| crystal | space group | system | method | result | lab value |
|---|---|---|---|---|---|
| Cs3MnO4 | I-42m | - | a search for the first decomposition (r²SCAN+U), in part estimated by learned potentials | mass that the first step gives off as O2 3.1 % | - |
| NaHfON | R3m | - | DFT (r2SCAN) | calculated band gap 3.93 eV | - |
| Sr2IBrF2 | P4mm | - | hybrid DFT (HSE06) | calculated band gap 5.74 eV | - |
| CaTe₃Tl₄ | I4/mcm, No. 140 | - | r²SCAN+rVV10 | calculated band gap 0.44 eV | - |
| LiP₂S₆Ti | P312, No. 149 | - | r²SCAN+rVV10 | largest atomic moment 0.75 μB; magnetisation 0.00 T; lead of parallel spins over the best other order -1 meV per magnetic atom | - |
| EuGa2Te4 | I422 | - | DFT (PBE) | density 5.82 g/cm³; cohesive energy 3.12 eV/atom; states at Fermi level 0.33 per eV per atom | - |
| Tl3VO4 | Imm2 | - | hybrid DFT (HSE06) | calculated least direct gap 3.41 eV | - |
| Al₉Fe₂Zr₈ | P-6m2, No. 187 | - | DFT (r2SCAN) | net magnetic moment 0.00 μB/atom | - |
| tellurantimony (diantimony tritelluride) | - | - | r²SCAN+D3 | volume 32.8 Å³/atom | volume = 31.24 Å³/atom (diffraction) |
| BrCl₄CrTl₃ | C2/c, No. 15 | - | r²SCAN+U+rVV10 | largest atomic moment 3.44 μB; magnetisation 0.00 T; lead of parallel spins over the best other order -8 meV per magnetic atom | - |
| elemental iodine | P4₁2₁2, No. 92 | - | DFT (PBE) | calculated band gap 1.24 eV | I2 (orthorhombic): band gap = 1.3 eV (approximate value) |
| TiBeGe | P63/mmc | - | DFT (r2SCAN) | density 5.40 g/cm³; cohesive energy 4.58 eV/atom; states at Fermi level 0.22 per eV per atom | - |
| GaLi₅Se₄ | P-42m, No. 111 | - | HSEsol | volume 21.2 Å³/atom | - |
| calcium metagermanate | I4/mcm, No. 140 | - | DFT (r2SCAN) | density 5.16 g/cm³; energy above competing phases 78 meV/atom; cohesive energy 5.35 eV/atom | CaGeO3 (perovskite, Pnma): density = 5.17 g/cm³ |
| calcium dibromide | C2/c, No. 15 | - | r²SCAN+rVV10 | lowest optical vibration at Γ 29 cm⁻¹; highest vibration at Γ, with the longitudinal shift 258 cm⁻¹ | - |
| zirconium nitride fluoride | Pmmn, No. 59 | - | rev-vdW-DF2 | formation energy -2.62 eV/atom | - |
| HgLi₂O₂ | R-3, No. 148 | - | DFT (r2SCAN) | volume 13.3 Å³/atom | - |
| MnO₅V₂ | Cmcm, No. 63 | - | r²SCAN+U | calculated least direct gap 1.06 eV | - |
| Al₂O₆Re | P-31m, No. 162 | - | DFT (r2SCAN) | shear modulus 171 GPa; Young's modulus 424 GPa | - |
| AsBrCl₇ | P-1, No. 2 | - | r²SCAN+rVV10 | volume 28.9 Å³/atom | - |
| Pb₆Se₂SnTa | P-3m1, No. 164 | - | DFT (r2SCAN) | density 10.03 g/cm³; energy above competing phases 31 meV/atom; cohesive energy 3.59 eV/atom; states at Fermi level 0.46 per eV per atom | - |
| AsAuNaTl | Ama2, No. 40 | non-spin-polarized | r²SCAN+rVV10 | shear modulus 4 GPa; Young's modulus 10 GPa | - |
| FeMnO₅P | C2/c, No. 15 | - | DFT (r2SCAN) | volume 11.3 Å³/atom | - |
| trihafnium tetranitride | Cmmm, No. 65 | - | DFT (PBE) | density 10.65 g/cm³; energy above competing phases 177 meV/atom; cohesive energy 7.17 eV/atom; states at Fermi level 0.21 per eV per atom | Hf3N4 (cubic (c-Hf3N4), I-43d): density = 13.06 g/cm³ |
| Fe₂H₃MnO₁₀Sn₂ | Pmn2₁, No. 31 | - | r²SCAN+U | volume 9.6 Å³/atom | - |
| Ag₂O₂Pd | Immm, No. 71 | - | DFT (r2SCAN) | net magnetic moment 0.00 μB/atom | - |
| In₈Lu₂Rh | P4/mmm, No. 123 | - | DFT (r2SCAN) | net magnetic moment 0.00 μB/atom | - |
| Au₂Si₂Yb | I4/mmm, No. 139 | - | DFT (r2SCAN) | formation energy -0.55 eV/atom | - |
| CuF₅Ni | C2, No. 5 | - | r²SCAN+U | density 4.73 g/cm³ | - |
| Rb2CoCrS4 | C2/m | - | r²SCAN+rVV10 | density 3.31 g/cm³; energy above competing phases 46 meV/atom; cohesive energy 3.84 eV/atom | - |
| cupric chromate | Cmcm, No. 63 | - | r²SCANh | calculated least direct gap 2.46 eV; density 4.27 g/cm³ | - |
| B₈UY | Cmmm, No. 65 | - | DFT (PBE) | largest atomic moment 1.24 μB; magnetisation 0.00 T; size of the spin polarisation at Fermi level 0.0 %; lead of parallel spins over the best other order -6 meV per magnetic atom | - |